First-principles data

| compound | symmetry | system | method | remark | result | measured |
|---|---|---|---|---|---|---|
| La₃YZr₄O₁₄ | R-3m | p-type carriers | HSE06 + spin-orbit coupling | - | largest ratio of power factor to scattering time at 300 K 28 ×10¹⁰ W/(m K² s); largest ratio of power factor to scattering time at 600 K 33 ×10¹⁰ W/(m K² s); largest ratio of power factor to scattering time at 900 K 31 ×10¹⁰ W/(m K² s) | - |
| Nd2AlO3N | I4mm | - | r²SCAN | - | cell volume per atom 12.3 Å³/atom | volume = 12.28 Å³/atom (diffraction) |
| Nd₂CoPtO₆ | P2₁/c | at 600 K | r²SCAN+U | - | a-axis κ_ph within one 100 nm crystallite 2.2 W/m-K; κ_L along b in a single 100 nm grain 2.2 W/m-K; κ_L ∥ c (within one 100 nm grain) 2.5 W/m-K | - |
| sarcopside Fe3(PO4)2 | P21/c | - | r²SCAN+U | - | one-dimensional r.m.s. amplitude of vibration of iron atoms at 298 K 0.082 Å; one-dimensional r.m.s. amplitude of vibration of phosphorus atoms at 298 K 0.070 Å; one-dimensional r.m.s. amplitude of vibration of oxygen atoms at 298 K 0.089 Å | - |
| Cu₂ZrTe₂Se | C2/m | p-type carriers | r²SCAN + spin-orbit coupling | The undoped crystal's own electrons and holes change the coefficient by 10 μV/K or more up to 10¹⁸ per cm³ at 300 K, up to 10¹⁹ at 600 K and up to 10²⁰ at 900 K, and the second set's often at heavier doping and lower temperature too. Those values hang on the gap, and on giving electrons and holes the same relaxation time. r2SCAN usually makes a gap too narrow. HSE06 gives these bands a gap of 0.60 eV | highest power factor normalised by the relaxation time at 600 K with a Seebeck coefficient of magnitude no less than 100 microvolts per K 10 ×10¹⁰ W/(m K² s); highest power factor normalised by the relaxation time at 900 K with a Seebeck coefficient of magnitude no less than 100 microvolts per K 18 ×10¹⁰ W/(m K² s) | - |
| MgInCrO₄ | P4₁22 | - | r²SCAN+U and HSE06 | - | wavenumber of the highest-lying longitudinal polar phonon 727 1/cm | - |
| La2CuS4 | P21/c | electrons | HSE06 + spin-orbit coupling | - | Seebeck coefficient S at T = 900 K and doping concentration 1e+18 cm⁻³ -755 uV/K; Seebeck coefficient S at T = 900 K and doping concentration 1e+19 cm⁻³ -556 uV/K; Seebeck coefficient S at T = 900 K and doping concentration 1e+20 cm⁻³ -358 uV/K; Seebeck coefficient S at T = 900 K and doping concentration 1e+21 cm⁻³ -157 uV/K | - |
| MgPSe₂S | C2/m | - | r²SCAN+rVV10 | - | phonon free energy at 50 K 42 meV atom⁻¹; phonon free energy at 100 K 39 meV atom⁻¹; phonon free energy at 200 K 23 meV atom⁻¹; phonon free energy at 298 K -3 meV atom⁻¹; phonon free energy at 600 K -122 meV atom⁻¹; phonon free energy at 1000 K -338 meV atom⁻¹ | - |
| Sb₂Se₂S | R3m | electron transport | r²SCAN + spin-orbit coupling | The undoped crystal's own electrons and holes change the coefficient by 10 μV/K or more up to 10¹⁸ per cm³ at 600 K and up to 10¹⁹ at 900 K, and the second set's often at heavier doping and lower temperature too. Those values hang on the gap, and on giving electrons and holes the same relaxation time. r2SCAN usually makes a gap too narrow. HSE06 gives these bands a gap of 0.55 eV | largest ratio of power factor to scattering time at 300 K 10 ×10¹⁰ W/(m K² s); largest ratio of power factor to scattering time at 600 K 33 ×10¹⁰ W/(m K² s); largest ratio of power factor to scattering time at 900 K 59 ×10¹⁰ W/(m K² s) | - |
| BiTeSe₃ | P2₁/m | electron transport | HSE06 + spin-orbit coupling | - | largest ratio of power factor to scattering time at 300 K 0.14 ×10¹⁰ W/(m K² s); largest ratio of power factor to scattering time at 600 K 0.17 ×10¹⁰ W/(m K² s); largest ratio of power factor to scattering time at 900 K 0.12 ×10¹⁰ W/(m K² s) | - |
| Ba₂ZnGe₂OS₆ | P-42₁m | - | r²SCAN | - | calculated electronic band gap 2.65 eV | - |
| Zn₃In₂Te₆ | R3 | at 300 K | r²SCAN+rVV10 | - | κ_L,a 3.4 W/m-K; lattice thermal conductivity along the b axis 3.4 W/m-K; lattice thermal conductivity κ_l in the c direction 3.2 W/m-K | - |